According to PBE+D3, a neutral Ga-site vacancy (V_Ga) (site 3 of 4) in monoclinic ordered In0.2Ga0.8P [Cm] (30 atoms per supercell) (remark: doubtful) has a net μ_spin per cell of 0.998 μ_B. At the LDA (VWN)+U level, a nanosheet of monoclinic PtMnS4 [P2/m] (1 monolayer) shows a maximum atom-resolved spin moment of 3.403 μ_B. According to optB86b-vdW, rhombohedral TaTiSi2(11-20) surface [R-3m] (5.4 Å thick film) (remark: doubtful: it includes the strain energy of another functional's geometry) has an E_surf of 2.2 J/m2. According to DFT (PBEsol), a nanosheet of ordered Hf0.75Zr0.25S3 has an electron affinity (EA) of 5.0 eV. At the DFT (LDA) level, a nanosheet of ordered Sn0.5Si0.25Ge0.25Se2 shows an ionisation energy of 6.0 eV. According to DFT (PBEsol), full-Heusler MnCo2Si(110) surface (7.9 Å thick film) has an E_surf of 2.5 J/m2. According to PBE+D3(BJ), the (11-20) surface of HgZnTe2 [R3m] (4.4 Å film) has an ionisation energy of 5.1 eV. At the DFT (r2SCAN) level, Na5Li3HfO6 [R3] shows a calculated VBM–CBM gap of 3.7 eV. According to DFT (PBEsol), a B dopant on a C site (B_C) (site 2 of 2) in 4H-silicon carbide [P63mc] (1 out of 16) has a cell parameter a of 3.086 angstrom, a cell parameter along the c axis of 10.16 angstrom, a mean dopant-site bond length (CN = 4) of 1.945 angstrom and a ΔV/V (per-atom volumes) of 1.359 %. At the PBE0@PBE level, tetragonal SnPbSe2(100) surface [P4/nmm] (8.7 Å thick film) shows an electron affinity (EA) of 3.2 eV. At the DFT (PBEsol) level, rhombohedral Cd2AsCl(11-20) surface [R3m] (8.8 Å thick film) shows an electron affinity (EA) of 4.4 eV. According to DFT (PBEsol), hexagonal cesium graphite(10-10) surface [P6/mmm] (8.6 Å thick film) has an electron work function of 2.9 eV. According to DFT (PBE), Ag substituting for Sr in SrCu2O2 [Fddd] (1 in 6) has a maximum atom-resolved spin moment of 0.088 μ_B. According to DFT (LDA), CsCl-type YMg(110) surface (16.1 Å thick film) has a DOS near E_F (about ±0.2 eV) of 1.230 states/eV per atom. According to PBE+D3(BJ), trigonal ordered Hf0.5Zr0.5S1.5Te0.5 [P3m1] has a DOS near E_F (about ±0.4 eV) of 0.212 states/eV per atom, a shear modulus (VRH average) of 23.85 GPa, an aggregate Young's modulus Y (VRH) of 58.36 GPa, a C11 of 105.8 GPa, a C12 of 20.95 GPa and a C13 of 11.20 GPa. At the DFT (PBE) level, the neutral Te self-interstitial (Te_i) in monoclinic ordered PbSe0.5Te0.5 [Pm] (24 atoms per supercell) shows a calculated maximum bandgap in the neighbourhood of the Fermi energy of 0.474 eV and a calculated occupied-unoccupied gap of 0.474 eV. Measurements on undoped PbSe0.5Te0.5 (alloy, Fm-3m) find a band gap of 0.3 eV (300 K, optical gap).